First-principles data

Calculations on Li2ThO3 in Immm with r²SCAN yield a ΔH<sub>f</sub> of -2.9 eV/atom. Calculations on SrZn(CO<sub>3</sub>)<sub>2</sub> in P-4n2 with DFT-LDA yield a ΔH<sub>f</sub> of -2.1 eV/atom. Calculations on BaGdFe<sub>2</sub>O<sub>5</sub> in P4/mmm with r²SCAN yield a ΔH<sub>f</sub> of -2.5 eV/atom. With GGA-PBE, we obtain for Co<sub>5</sub>Si<sub>2</sub> in R-3m a ΔH<sub>f</sub> of -0.3 eV/atom. With r²SCAN, we obtain for lithium fluoride in P6<sub>3</sub>/mmc a ΔH<sub>f</sub> of -3.1 eV/atom. As measured, LiF (Fm-3m) has a formation enthalpy of -147.45 kcal/mol (single crystal, 298.15 K). Calculations on CrNi<sub>3</sub>Cu<sub>2</sub>Al<sub>4</sub> in P4/mmm with r²SCAN yield a ΔH<sub>f</sub> of -0.4 eV/atom. Calculations on Ca<sub>4</sub>Mn<sub>4</sub>Si<sub>3</sub>C in P4mm with r²SCAN yield a ΔH<sub>f</sub> of -0.3 eV/atom. With r²SCAN, we obtain for tetragonal strontium hafnate in I4/mcm a ΔH<sub>f</sub> of -3.6 eV/atom. When SrHfO3 (Pnma) is measured, the formation enthalpy is -426.26 kcal/mol, or -3.6969 eV/atom (298 K). With r²SCAN, we obtain for Cu2Ni5O8 in Immm a ΔH<sub>f</sub> of -1.0 eV/atom. With r²SCAN+U, we obtain for rutile-type iron(II) fluoride a ΔH<sub>f</sub> of -2.5 eV/atom. Experiment gives it a formation enthalpy of -711.6 kJ/mol (298 K). With HSE, we obtain for CrMoO<sub>3</sub> in R-3 a ΔH<sub>f</sub> of -2.0 eV/atom. Calculations on cuprous chromite in R-3m with PBE+U yield a ΔH<sub>f</sub> of -1.7 eV/atom. Measurements on it find a formation enthalpy of -670.8 kJ/mol, or -1.738 eV/atom (delafossite 3R, powder, 298 K, third-law analysis of literature emf data with measured heat capacity). Calculations on Nd<sub>2</sub>CrO<sub>4</sub> in I4/mmm with r²SCAN yield a ΔH<sub>f</sub> of -3.2 eV/atom. Calculations on dinickel boride in I4/mcm with r²SCAN yield a ΔH<sub>f</sub> of -0.3 eV/atom. When it is measured, the formation enthalpy is -63.8 kJ/mol (tetragonal, 298 K). Calculations on potassium hexachloromanganate(IV) in Fm-3m with r²SCAN+U yield a ΔH<sub>f</sub> of -1.6 eV/atom. With r²SCAN, we obtain for ordered MnAs<sub>0.25</sub>P<sub>0.75</sub> in P-6m2 a ΔH<sub>f</sub> of -0.4 eV/atom.